Simulation summary

Formula & Symmetry & System & Theory & Result & experiment \\
\hline
orthorhombic YRhSi & #62 & - & r²SCAN & width of the hyperbolic range of photon energy 0.00 eV; chroma C* 3; lightness L* 73; redness a* -3; yellowness b* 2; least plasma energy over polarisations 2.48 eV & - \\
tetragonal CaPd$_{2}$As$_{2}$ & #139 & - & r²SCAN & density 7.07 g/cm³; energy above competing phases 15 meV/atom; cohesive energy 4.00 eV/atom; states at Fermi level 0.35 per eV per atom & - \\
Tl3PO4 & P63 & - & DD-RSH-CAM with spin-orbit coupling & computed band gap 3.66 eV & - \\
tetragonal YNbO$_{4}$ & - & - & r²SCAN+rVV10 & net magnetic moment 0.00 μB/atom & - \\
cubic MgPd$_{2}$Al & #225 & - & GGA-PBEsol & phonon-limited resistivity at 300 K along the best direction 5.56 μΩ cm; ratio of the highest to the lowest resistivity by direction 1.00; phonon-limited resistivity at 77 K by Ziman's formula 1.04 μΩ cm; rise of the phonon-limited resistivity with temperature at 300 K 0.35 % per K; Drude lifetime of the electrons at 300 K 13.5 fs; plasma energy in PBEsol 8.07 eV & - \\
Lu3Ru3GeAs2 & P-6 & - & r²SCAN & density 11.18 g/cm³; energy above competing phases 83 meV/atom; cohesive energy 5.55 eV/atom; states at Fermi level 0.27 per eV per atom & - \\
1T-HfTe2 & P-3m1 & - & r²SCAN & density 7.38 g/cm³; energy above competing phases -144 meV/atom; cohesive energy 4.63 eV/atom; states at Fermi level 0.08 per eV per atom & - \\
monoclinic RbBe$_{2}$F$_{5}$ & #5 & gap: HSE06, wavelength: 589, thickness: 500 & an independent-particle absorption spectrum (r²SCAN, shifted to HSE06's gap) & Abbe number 131.5 & - \\
GaTh2N2 & P4/nmm & - & r²SCAN+rVV10 & share of sunlight that a flat surface absorbs 43 %; plasmonic quality −ε1/ε2 at 633 nm 0.66; reflectance at 633 nm 59 %; transmittance of daylight through a film 10 nm thick 57 %; contrast of the reflectance between polarisations at 633 nm 17 points & - \\
KAsH2 & P21/m & - & r²SCAN & density 2.25 g/cm³; cohesive energy 2.39 eV/atom & - \\
tetragonal RbIn$_{4}$Br$_{5}$ & #123 & - & r²SCAN & net magnetic moment 0.00 μB/atom & - \\
orthorhombic AlSeBr & #29 & - & r²SCAN+rVV10 & formation energy -1.12 eV/atom & - \\
trigonal BaCa$_{2}$GeF$_{2}$ & #164 & - & r²SCAN & volume 25.7 Å³/atom & - \\
CsSnF3 & Cmcm & - & r²SCAN+rVV10 & density 4.50 g/cm³; energy above competing phases 34 meV/atom; cohesive energy 4.11 eV/atom & - \\
GaGeTe & R-3m & - & r²SCAN+rVV10 & static dielectric constant 12.0 & - \\
rhombohedral Pt$_{2}$CuAg & #166 & - & GGA-PBEsol & formation energy -0.10 eV/atom & - \\
Lu3B2N4 & Immm & - & r²SCAN & computed band gap 0.00 eV & - \\
rhombohedral NiSi$_{4}$ & #160 & - & GGA-PBEsol & net magnetic moment 0.00 μB/atom & - \\
SrTiCl6 & R-3 & - & r²SCAN+rVV10 with independent particles and HSE06's gap, at 589 nm & birefringence at 589 nm, if that lies below the direct gap 0.004; refractive index at 589 nm, if that lies below the direct gap 2.07 & - \\
NiPS & Pmn21 & - & r²SCAN & formation energy -0.42 eV/atom & - \\
rhombohedral KTlSb$_{2}$Te$_{4}$ & #166 & - & r²SCAN & electronic permittivity 17.19 & - \\
RbCd4As3 & R-3m & - & r²SCAN+rVV10 & volume 26.7 Å³/atom & volume 26.70 Å³/atom (200 K, diffraction) \\
orthorhombic RaSrHf$_{2}$O$_{6}$ & #63 & - & GGA-PBEsol & formation energy -3.36 eV/atom & - \\
tetragonal Au$_{3}$TaTe$_{4}$ & #121 & - & HSE & computed least direct gap 0.52 eV & - \\